r2SCAN+SOC gives Ag2CuSbTe4 (I-42m) a volume of 31.4 Å³ per atom.
DFT-PBEsol predicts that ordered MnGe₀.₅Si₀.₅As₂ (#82) (remark: not the ground state) has a volume of 22.1 Å³ per atom.
r2SCAN+D3(BJ) predicts that VMgAsO₂F₈ (#8) has a volume of 13.8 Å³ per atom.
DFT (r2SCAN) gives Mn2CoSn (F-43m) (-2.4% uniaxial strain along [111]) a volume of 14.7 Å³ per atom.
DFT (LDA) gives beta1-AlCu₃ a volume of 11.6 Å³ per atom.
TM predicts that intermetallic Ir₃In₂Al (#123) (+1.2% biaxial strain in the (001) plane) has a volume of 15.6 Å³ per atom.
SCAN+rVV10 predicts that CdSbI (#11) has a volume of 38.5 Å³ per atom.
DFT-PBEsol predicts that intermetallic CrIr₃ (#221) has a volume of 13.5 Å³ per atom.
DFT-PBEsol gives W₂LaSiGeC (#99) a volume of 16.3 Å³ per atom.
DFT (r2SCAN) predicts that intermetallic IrCo (#70) has a volume of 12.6 Å³ per atom.
DFT-PBEsol predicts that Ag2Al2SO3 (Pc) has a volume of 14.3 Å³ per atom.
DFT (r2SCAN) predicts that monoclinic Ag₂CO₃ (at 12 GPa) has a volume of 10.8 Å³ per atom. In the lab, Ag2CO3 (P21/m) at ambient pressure shows a volume of 12.57 Å³/atom (diffraction).